At the HSE06 level, CeHgV2O8 in I-4m2, No. 119 shows a calculated band gap of 3.17 eV.

At the r²SCAN level, PrScO3 in Cmcm shows a volume of 12.9 Å³ per atom. In the lab, PrScO3 (Pnma) shows a volume of 13.01 Å³/atom (298 K, diffraction).

According to PBE, TmScS3 in Pnma, No. 62 (remark: 4f moments left out) has a net moment of 0.00 μB per atom.

At the r2SCAN+rVV10 level, LiNiF3 in P1, No. 1 shows a volume of 9.9 Å³ per atom.

At the r2SCAN+rVV10 level, RbBiGeS4 in P21/c, No. 14 shows an energy of formation of -0.77 eV per atom.

At the r²SCAN level, BiSbS2Cl2 in Pmc21, No. 26 shows an energy of formation of -0.68 eV per atom.

At the r2SCAN+rVV10 level, RhTeI in C2/m, No. 12 shows a density of 7.02 g/cm³, an energy above competing phases of -14 meV/atom and a cohesive energy of 3.68 eV/atom.

According to r²SCAN, Sc10Mn3Co8Ga3 in R-3m has an energy of formation of -0.21 eV per atom.